ordered Y3Sc0.5In0.5N4 [#10], (100) biaxial strain, ε_∥ = -1.5%, ε_⊥ = 0 by WC -> computed E_g (direct) 0.387 eV
PbGe3O8 [C2/m], on the lattice of SnGe3O8 by HSE06@PBE -> computed E_g (direct) 2.611 eV
orthorhombic N5Ta3, +0.5% (100) biaxial strain by PBEsol -> computed E_g (direct) 1.403 eV
Au2BaS3SeSn [#1] by HSE06 -> computed E_g (direct) 1.530 eV
Cd2SeTe5Zn4 [#156] by HSE12s -> computed E_g (direct) 1.285 eV
HfZrO4 [Cmmm], +2.25% shear strain between [100] and [001] by SCAN0 -> computed E_g (direct) 6.407 eV
C14H16N2Se6 [P-1], at 4 GPa by HSE06+D3(BJ) -> computed E_g (direct) 1.619 eV, hole effective mass m_h* harmonically averaged over directions 1.587 mₑ
zircon O4ScV, -3% (110) biaxial strain by HSE06 -> computed E_g (direct) 4.347 eV, E_strained − E_unstrained 16.27 meV/atom, mean in-plane stress σ_∥ (positive = tensile) -7.398 GPa [experiment: unstrained O4ScV (I41/amd): optical gap = 3.49 eV (77 K, lowest band of the luminescence excitation spectrum)]
Ca2O4Sn [#55], (010) biaxial strain, ε_∥ = +3%, ε_⊥ = 0 by HSEsol -> computed E_g (direct) 4.071 eV [experiment: unstrained Ca2O4Sn (Pbam): band gap = 5.05 eV]
Al5As4In2P3 [#160], external pressure of 2 GPa by HSE06 -> computed E_g (direct) 1.965 eV
GeO6PbSe [#149], same cell size and shape as PbGeTeO6 by DD-RSH-CAM -> computed E_g (direct) 4.005 eV
AgCuRb2Te2 [#187], same cell size and shape as K2AgCuTe2 by r2SCAN50 -> computed E_g (direct) 3.984 eV
NaNbSe2 [#187] by HISS+SOC -> computed E_g (direct) 1.437 eV, Hill-averaged shear modulus G_H 40.87 GPa, VRH Young's modulus 103.1 GPa, elastic constant C11 150.1 GPa, elastic constant C12 43.01 GPa, elastic constant C13 31.93 GPa
Sr4CrFeO6 [C2/m], +0.8% uniaxial strain along [001] by HSE06 -> computed E_g (direct) 1.817 eV, maximum atom-resolved spin moment 3.598 μB
NV [#109] by r2SCAN0 (remark: doubtful) -> computed E_g (direct) 1.381 eV
Al2S2Se2Zn [#81] by HSE06 -> computed E_g (direct) 3.659 eV, hole effective mass m_h* harmonically averaged over directions 0.975 mₑ
CuH6IrLi2 [#164] by SG4 -> computed E_g (direct) 1.387 eV
BiCsNa2 [#160] by HSE12s -> computed E_g (direct) 0.336 eV
AlHf2NbO8 [#119], -0.8% (001) biaxial strain by LDA -> computed E_g (direct) 2.405 eV
PtSe3TeZr [#6], same cell size and shape as HfZrSe3Te by HSE06 (remark: doubtful) -> computed E_g (direct) 0.436 eV
ordered Hf0.5Ti0.5O2 [#65] by DD-RSH-CAM -> computed E_g (direct) 4.853 eV
C2N2S [#64] by HSE06+D3 -> computed E_g (direct) 5.206 eV, hole effective mass m_h* harmonically averaged over directions 2.140 mₑ
BaGaIrTi [#216] by HSE06 -> computed E_g (direct) 0.903 eV, hole effective mass m_h* harmonically averaged over directions 0.224 mₑ
Ba4Bi2S [#139] by vdW-DF-cx -> computed E_g (direct) 0.563 eV
HSScSe [#36], +2% (010) biaxial strain by HSE06+D3(BJ) -> computed E_g (direct) 2.519 eV, median photon energy hν for optical transitions 6.062 eV
Au2GeO4Sr [#23] by r2SCAN -> computed E_g (direct) 1.429 eV
Br6RbV [#216] by r2SCAN -> computed E_g (direct) 0.475 eV
SiO2 [P1] by HSE06 -> computed E_g (direct) 7.500 eV [experiment: SiO2 (P42/mnm): optical gap = 8.75 eV (single crystal, 290 K, optical absorption threshold)]
C4S6 [#14], external pressure of 6 GPa by OFR2 -> computed E_g (direct) 1.153 eV
MgPbP2 [I-42d], +2.4% uniaxial strain along [001], other dimensions held by HSE06 -> computed E_g (direct) 1.027 eV, hole effective mass m_h* harmonically averaged over directions 0.226 mₑ, median photon energy hν for optical transitions 3.950 eV, E_strained − E_unstrained 3.607 meV/atom, applied uniaxial stress (σ > 0 for tension) 1.871 GPa
At2Ca [#164], (0001) biaxial strain, ε_∥ = +3%, ε_⊥ = 0 by CAM-B3LYP -> computed E_g (direct) 6.392 eV
F3H3Mo [#160], external pressure of 8 GPa by DD-RSH-CAM -> computed E_g (direct) 6.216 eV